First-principles data

We ran r2SCAN on Sr2ZnMoO6 (C2/m, #12) and found that its calculated energy band gap is 2.49 eV. When Sr2ZnMoO6 (I4/m) is measured, the band gap is 2.7 eV (powder, diffuse reflectance).

We ran GW (G₀W₀@r2SCAN) on beta-Li3TaO4 and found that its calculated energy band gap is 7.20 eV. When it is measured, the smallest direct gap is 4.85 eV (diffuse reflectance).

When C14H19BrO4 (P21) is calculated with HSE06, the calculated energy band gap is 5.20 eV.

We ran r2SCAN on Ca3MgPd3 (Cmcm, #63) and found that its calculated energy band gap is 0.00 eV.